PBEsol predicts that a substitutional zinc impurity at the aluminum site ($\mathrm{Zn_{Al}}$) (site 4 of 5) in Ca$_{2}$AgAl$_{7}$ (space group C222, #21) (1 in 21) has a density of electronic states g(E) within roughly 0.4 eV on either side of the Fermi level of 0.292 states/eV per atom.

HSEsol predicts that Mg5PdAl (space group P4/mmm) has a density of electronic states g(E) within roughly 0.4 eV on either side of the Fermi level of 0.303 states/eV per atom.

WC gives L12 FePd$_{3}$ (space group Pm$\bar{3}$m, #221) a density of electronic states g(E) within roughly 0.4 eV on either side of the Fermi level of 0.938 states/eV per atom, a spin polarisation near the Fermi level of -47.48 % and a maximum site-projected spin moment of 3.462 Bohr magnetons. As measured, FePd3 (Pm-3m) has an ordered moment of 3 μB (for Fe, neutron diffraction).

r2SCAN predicts that a neutral silicon interstitial ($\mathrm{Si_{i}}$) in Si$_{5}$C (space group P2/m, #10) (24-atom cell) has a density of electronic states g(E) within roughly 0.4 eV on either side of the Fermi level of 0.125 states/eV per atom.